Simulation summary

cubic perovskite SrFeO3; PBE; magnetization M 0.7 Bohr magnetons per atom; vs experimental value: saturation moment per atom 0.7 μB (in a saturating field, 4 K, pulsed-field magnetization along [111])